FePTe3, sheet by GGA-PBE → cell parameter a 6.691 angstrom, average nearest-neighbour interatomic distance 2.491 angstrom, thickness t measured between outermost atomic centres 3.008 angstrom, average P nearest-neighbor distance 2.169 angstrom
CoAg intermetallic (space group No. 166), (11-20) surface, 5.3 Å film by EAM (force field) → surface energy per unit area 1.3 J m⁻²
hafnium niobium carbide Hf<sub>3</sub>Nb<sub>5</sub>C<sub>8</sub> (space group No. 38) by GGA-PBE → average volume per atom 12 Å³/atom
rhombohedral Al<sub>4</sub>C<sub>3</sub> (space group No. 166), neutral carbon-on-aluminum antisite (4-fold site), under -1.5% of biaxial strain in the (0001) plane, 28-atom cell by vdW-DF-cx (remark: doubtful: the moment doesn't fit the electron count, so bands are partly filled on this k-mesh) → net spin magnetization integrated over the cell 0.868 Bohr magnetons, max. atomic spin moment m<sub>s</sub> 0.315 Bohr magnetons
CdSb-type AsZn, (001) surface, 3.8 Å film by HSE06@PBE → theoretical direct gap E<sub>g</sub>,dir 1.984 eV
epsilon-InSe (space group P-6m2), sheet, 2 layers by rSCAN → electron affinity 4.6 eV; vs observed: InSe (layered, R3m): electron affinity 4.45 eV (few layers)
LiPtAl<sub>2</sub> intermetallic (space group No. 225), neutral aluminum-on-platinum antisite, 32-atom cell by GGA-PBEsol → DOS near E<sub>F</sub> (about ±0.4 eV) 0.196 states/eV per atom
C (space group No. 227) by revPBE → average volume per atom 6 Å³/atom; vs observed: volume 5.67 Å³/atom (293 K, diffraction)